W2TiMoSe8 (Pmm2), +0.75% shear strain between [010] and [100]
functional: MS-B86bl
theoretical bandgap energy: 0.00 eV

CY₃ (R3̄m, #166)
functional: PBEsol
theoretical bandgap energy: 0.00 eV

2H-Se₂W, +5.4% shear, axes [112̄0] and [0001]
functional: HSE06+D3(BJ)
theoretical bandgap energy: 1.48 eV
expt.: unstrained Se2W (2H, P63/mmc): band gap 1.2 eV

OSeZr (P4/nmm, #129)
functional: SOGGA11-X
theoretical bandgap energy: 3.06 eV

Al₄NiRhRu₂ (Pmm2, #25), uniaxial [100] strain of -1%
functional: r2SCAN+SOC
theoretical bandgap energy: 0.00 eV

SeSiZr₃ (Cmcm, #63), (001) plane strained biaxially by +2.4%
functional: rSCAN
theoretical bandgap energy: 0.00 eV

La₅O₁₂Ta₂ (C2/m, #12)
functional: HSE06
remark: doubtful: a missing or small moment may come from starting with too little spin, or none
theoretical bandgap energy: 0.00 eV

Cd₄S₂SeTe (I4̄2m, #121)
functional: TPSSh
theoretical bandgap energy: 1.43 eV

Pb₅Se₆Sr (C2/m, #12), under an applied pressure of 1.5 GPa
functional: HSE06
theoretical bandgap energy: 1.31 eV

PbSe₄Sn₂Zn (Cm, #8)
functional: PBEsol0+SOC
theoretical bandgap energy: 1.58 eV

GaInSSe (P3m1, #156), (0001) plane strained biaxially by +0.75%
functional: r2SCAN+D3(BJ)
theoretical bandgap energy: 0.83 eV

AgAu₅Cd₂ (I4/mmm, #139), in the unit cell of AgAu₅In₂
functional: HISS
remark: doubtful: it relaxed to a cell whose proportions differ from the given one's by over 8%
theoretical bandgap energy: 0.00 eV

Al₃O₆Sc (R3̄, #148)
functional: DSH
theoretical bandgap energy: 7.75 eV

FeB-type SiTi (Pnma, #62), (001) plane strained biaxially by -0.5%
functional: optB86b-vdW
theoretical bandgap energy: 0.00 eV
expt.: unstrained SiTi (Pnma): band gap 0 eV (metallic, no gap)

CdHg₃Se₂Te₂ (R3m, #160), in the unit cell of Hg₃ZnSe₂Te₂
functional: BLYP
theoretical bandgap energy: 0.00 eV

CGe₃Hf₂Pb₂ (Pmm2, #25)
functional: HSE06
theoretical bandgap energy: 0.00 eV

AgC₂Na (P4/mmm, #123)
functional: r2SCAN
theoretical bandgap energy: 1.17 eV

Al4PAsSb2 (Amm2)
functional: r2SCAN
theoretical bandgap energy: 1.02 eV

Al₃MoY₂ (R3̄m, #166)
functional: HSE06
theoretical bandgap energy: 0.00 eV

ScAsS3Se (P1), on the lattice of GaAsS3Se
functional: DD-RSH-CAM
theoretical bandgap energy: 2.45 eV

Cl₂CuK (I4̄2d, #122)
functional: HSE06
theoretical bandgap energy: 3.00 eV

BeMg₃Se₄ (R3m, #160)
functional: SOGGA
theoretical bandgap energy: 2.45 eV

CaMg₂Sb₂ (P3̄m1, #164), (0001) plane strained biaxially by +2%
functional: HSE06@PBE
theoretical bandgap energy: 1.09 eV

CoSe₂ (Pnnm, #58), in the unit cell of CoTe₂
functional: HSE06
theoretical bandgap energy: 0.00 eV
expt.: unstrained CoSe2 (Pa-3): band gap 0 eV (a metal, no gap)